crystal  symmetry  system  measured  method  remark  result
Hf3TiO8  P-4m2  -  -  PBEsol  -  lattice parameter a 3.526 Å; c 10.26 Å; volumetric mass density 9.262 g cm⁻³; mean nearest-neighbour (NN) spacing 2.031 Å
Cu₄OS  P4̄3m  -2% uniaxial deformation along [111]  -  PBEsol  -  lattice parameter a 4.540 Å; volumetric mass density 5.365 g cm⁻³; mean nearest-neighbour (NN) spacing 1.880 Å; d_min(S–first shell) 2.095 Å; distance from sulfur to the furthest atom in its first coordination sphere 2.096 Å; mean transverse strain ε_trans 0.976 %
AuCuSn₈  C222  -  -  PBE  doubtful: the k-mesh, or the interpolation on it, may be too coarse  lattice parameter a 6.653 Å; c 6.532 Å; volumetric mass density 7.889 g cm⁻³; mean nearest-neighbour (NN) spacing 2.822 Å; d_min(Sn–first shell) 2.804 Å; distance from tin to the furthest atom in its first coordination sphere 3.125 Å
InGa3O6  Cm  -3% biaxial strain in the (010) plane  -  PBE  -  lattice parameter a 12.41 Å; unit-cell edge length b 3.238 Å; c 5.823 Å; volumetric mass density 6.112 g cm⁻³; mean nearest-neighbour (NN) spacing 1.887 Å; d_min(Ga–first shell) 1.825 Å
ordered Sn₀.₇₅Ge₀.₂₅O₂  Immm  -  -  r²SCAN  -  lattice parameter a 6.254 Å; unit-cell edge length b 6.617 Å; c 6.635 Å; volumetric mass density 6.734 g cm⁻³; mean nearest-neighbour (NN) spacing 1.965 Å; d_min(Ge–first shell) 1.914 Å
ordered HfS₁.₇₅Se₀.₂₅  P3m1  biaxially strained by -1.5% in the (0001) plane  -  PBE+D3(BJ)  -  lattice parameter a 7.129 Å; c 5.858 Å; volumetric mass density 6.551 g cm⁻³; mean nearest-neighbour (NN) spacing 2.536 Å; d_min(S–first shell) 2.523 Å; distance from sulfur to the furthest atom in its first coordination sphere 2.538 Å
Ruddlesden-Popper Sr₂ZrO₄  I4/mmm  biaxially strained by -3% in the (001) plane  -  r²SCAN  -  lattice parameter a 3.999 Å; c 13.03 Å; volumetric mass density 5.266 g cm⁻³; mean nearest-neighbour (NN) spacing 2.163 Å; d_min(Zr–first shell) 2.000 Å; distance from zirconium to the furthest atom in its first coordination sphere 2.143 Å
InAuO  Cmme  biaxially strained by -0.75% in the (001) plane  -  PBE  -  lattice parameter a 6.355 Å; unit-cell edge length b 8.407 Å; c 4.837 Å; volumetric mass density 8.425 g cm⁻³; mean nearest-neighbour (NN) spacing 2.154 Å; d_min(In–first shell) 2.395 Å
HfZrTiN₃  Imm2  -1.5% uniaxial deformation along [100]  -  PBEsol  -  lattice parameter a 3.088 Å; unit-cell edge length b 4.450 Å; c 9.455 Å; volumetric mass density 9.191 g cm⁻³; mean nearest-neighbour (NN) spacing 2.177 Å; d_min(N–first shell) 2.162 Å
HfSiC₂  Cm  -  -  PBEsol  -  lattice parameter a 5.724 Å; unit-cell edge length b 3.305 Å; c 22.17 Å; volumetric mass density 7.332 g cm⁻³; mean nearest-neighbour (NN) spacing 1.971 Å; angle β between the conventional lattice vectors a and c 95.09 deg
La₂CdPb  Amm2  -  -  PBE  -  lattice parameter a 4.684 Å; unit-cell edge length b 4.698 Å; c 12.13 Å; volumetric mass density 7.432 g cm⁻³; mean nearest-neighbour (NN) spacing 3.233 Å
HfNbCN  P4/mmm  biaxially strained by +0.5% in the (001) plane  -  PBEsol  -  lattice parameter a 3.167 Å; c 4.502 Å; volumetric mass density 10.94 g cm⁻³; mean nearest-neighbour (NN) spacing 2.240 Å; d_min(N–first shell) 2.240 Å; distance from nitrogen to the furthest atom in its first coordination sphere 2.251 Å
ScInO₃  P6₃/mmc  -  -  PBEsol  -  lattice parameter a 3.431 Å; c 12.54 Å; volumetric mass density 5.399 g cm⁻³; mean nearest-neighbour (NN) spacing 2.082 Å; d_min(In–first shell) 2.230 Å; distance from indium to the furthest atom in its first coordination sphere 2.230 Å
orthorhombic lead difluoride  -  biaxially strained by +0.5% in the (010) plane  PbF2 (Pnma): a = 6.44, b = 3.899, c = 7.651 Å (diffraction, on the paper's own axes); unstrained PbF2 (α, PbCl2 type, Pnma): density 8.37 g/cm³ (X-ray)  PBEsol  -  lattice parameter a 6.440 Å; unit-cell edge length b 3.848 Å; c 7.702 Å; volumetric mass density 8.533 g cm⁻³; mean nearest-neighbour (NN) spacing 2.424 Å; d_min(Pb–first shell) 2.412 Å
In₄ISe₂S  Cm  -  -  rev-vdW-DF2  -  lattice parameter a 11.47 Å; unit-cell edge length b 7.092 Å; c 8.157 Å; volumetric mass density 5.451 g cm⁻³; mean nearest-neighbour (NN) spacing 2.822 Å; angle β between the conventional lattice vectors a and c 134.5 deg
Ca₇Fe₄Pb₁₃  P4/m  -  -  PBE  -  lattice parameter a 11.81 Å; c 4.799 Å